{"formula": "hexagonal LuZnSn", "sg": "P6_3mc", "xc": "r2SCAN meta-GGA", "modulus of rigidity [GPa]": 40, "tensile modulus [GPa]": 101}
{"formula": "rhombohedral Cd4ZnTe5", "sg": "R3m", "xc": "HSE06 hybrid DFT", "calculated direct band gap [eV]": 1.51, "density [g cm⁻³]": 5.62, "ΔE vs. competing phases [meV atom⁻¹]": 12, "experiment": "Cd4ZnTe5 (alloy, F-43m): band gap 1.57 eV (300 K, optical transmission cut-on)"}
{"formula": "tetragonal Ba2AgScO4", "sg": "P4/mmm", "xc": "HSE06, on the structure from r2SCAN, of the electrons alone, at long wavelengths", "birefringence at the HSE06 level": 0.052, "refractive index n (HSE06)": 2.029}
{"formula": "orthorhombic ZrSb", "sg": "Cmcm", "xc": "vdW-DF-cx", "volume [Å3/atom]": 23.0}
{"formula": "monoclinic CuNbO3", "sg": "C2/m", "xc": "HSE06 hybrid DFT", "calculated direct band gap [eV]": 2.25, "calculated band gap in the presence of spin-orbit coupling [eV]": 2.20, "experiment": "smallest direct gap 2.09 eV (powder, diffuse reflectance), band gap 2.0 eV (approximate value)"}
{"formula": "orthorhombic MoPt2", "sg": "Immm", "xc": "linear response in PBEsol", "total EPC strength": 0.46}
{"formula": "gamma-tellurium dioxide", "xc": "Boltzmann equation in r2SCAN", "relative coherence contribution to the lattice thermal conductivity at 300 K (BTE, r2SCAN) [%]": 8.14, "max-to-min anisotropy ratio of the phonon thermal conductivity at 300 K from r²SCAN BTE calculations": 1.26, "κ_lat along the lowest-conductivity axis (T = 300 K, BTE, r²SCAN) [W/(m K)]": 2.33, "average phonon linewidth-to-frequency ratio at 300 K from the Boltzmann transport equation with r2SCAN [%]": 3.01, "average κ_L (r2SCAN, 300 K) [W/(m K)]": 2.54, "experiment": "TeO2 (paratellurite, P41212): thermal conductivity 3 W/(m K) (single crystal)"}
{"formula": "cubic Sr4Al6WO16", "sg": "I-43m", "xc": "r2SCAN meta-GGA", "calculated bandgap [eV]": 4.16}
{"formula": "orthorhombic CrMnB3", "sg": "Cmcm", "xc": "r2SCAN meta-GGA", "volume [Å3/atom]": 8.1}
{"formula": "YPtSb", "sg": "F-43m", "xc": "r2SCAN meta-GGA", "magnetic moment [μB per atom]": 0.00}
{"formula": "triclinic Ba3Bi2V3O14", "sg": "P-1", "xc": "r2SCAN meta-GGA", "magnetic moment [μB per atom]": 0.00}
{"formula": "(170) orthorhombic Sr3Pd3Sn surface", "sg": "Cmcm", "xc": "r2SCAN+rVV10", "surface energy σ [J m⁻²]": 0.88}